Computed values

formula & space group & theory & formation energy [eV per atom] & expt. \\
\hline
tetragonal RhNi3Y2As4 & P-4m2 & r2SCAN & -0.9 & - \\
In8GaBi2 & C2/m & r2SCAN & 0.0 & - \\
SrPt2Bi4 & P42/mnm & r2SCAN+rVV10 & -0.4 & - \\
BiCoRhO6 & P312 & r2SCAN+U & -1.0 & - \\
monoclinic VCrNaSe4 & Pm & r2SCAN & -1.0 & - \\
MoCrNiRh & Pmmm & r2SCAN & 0.0 & - \\
tetragonal AlCo6Si & P4/mmm & r2SCAN & -0.2 & - \\
CsCl-type CdAu & - & r2SCAN & -0.2 & formation enthalpy -37.8 kJ/mol, or -0.196 eV/atom \\
Hf5Ge3P & P63/mcm & r2SCAN & -0.9 & - \\
tetragonal Ag4Ti & I4/m & r2SCAN & 0.1 & - \\
triclinic C28H26N4NiO10 & P-1 & r2SCAN+rVV10 & -0.3 & - \\
orthorhombic Sn3Sr7N2 & Cmmm & r2SCAN & -0.8 & - \\
triclinic MnZnP2O7 & P-1 & r2SCAN+U & -2.3 & - \\
orthorhombic Ru6Ti5Zr & Immm & r2SCAN & -0.8 & - \\
Pt3Au5 & P2/m & r2SCAN & 0.0 & - \\
orthorhombic Y3SeO7 & C222_1 & r2SCAN & -2.8 & - \\
hexagonal Ni8YCaC2 & P6/mmm & r2SCAN & -0.2 & - \\
tetragonal ZnAs2 & I4_122 & r2SCAN & -0.1 & ZnAs2 (P21/c): formation enthalpy -73.61 kJ/mol (emf of a molten-salt cell) \\
SrCeCuS4 & P21/m & r2SCAN & -1.7 & - \\
tetragonal RuNb5 & P4/mmm & r2SCAN & -0.2 & - \\
C32H30Ag2N4O8 & P-1 & r2SCAN+rVV10 & -0.2 & - \\
tetragonal AgPd6V & P4/mmm & r2SCAN & -0.2 & - \\
tetragonal Ce4CmO10 & I4/mmm & r2SCAN & -3.6 & - \\
Nb2BS MAX phase & - & r2SCAN & -1.0 & - \\